First-principles data

* MoZn7 [Fm-3m], compare: mixture: DFT-PBEsol GGA-PBEsol bandgap Eg 0.00 eV
* Gd₅Pt₃ intermetallic [P6₃/mcm]: DFT (r2SCAN) site magnetic moment (max.) 7.24 μB, net magnetization 2.23 T, magnitude of the spin polarisation of the Fermi-level density of states 31 %, FM stabilisation energy against the most favourable competing order 6 meV per magnetic atom
* copper manganese oxide CuMnO₂ [C2/m], gap: own, wavelength: 589, thickness: 500: r²SCAN+U+rVV10 with independent particles and r²SCAN+U+rVV10's gap variation of the optical absorption onset with polarisation 0.17 eV, absorption coefficient at 589 nm 11.74 per μm, theoretical maximum solar cell efficiency for a film 500 nm thick 25.2 %, ion-clamped dielectric constant within the independent-particle approximation (IPA) 6.95
* TiV₅ intermetallic [C2/m], (201̄)-oriented surface: DFT-PBEsol specific surface energy 2.46 J/m2
* tetragonal beta-Bi₂O₃: DFT (r2SCAN) compression modulus 35 GPa [lab value: bulk modulus 38 GPa (powder, synchrotron X-ray diffraction in a diamond anvil cell)]
* cesium ruthenium oxide Cs₂RuO₄ [Pnma]: hybrid DFT (HSE06) calculated energy band gap 2.68 eV
* thulium manganese silicide TmMnSi [Pnma], (201)-oriented surface: DFT (r2SCAN) work function Φ 3.59 eV
* C54 Si₂Ti: DFT (r2SCAN) mass density 4.12 g/cm³, energy above the convex hull of competing phases 23 meV atom⁻¹, cohesive energy of the solid 5.20 eV/atom, density of states at the Fermi energy 0.35 per eV per atom [lab value: density 4.07 g/cm³]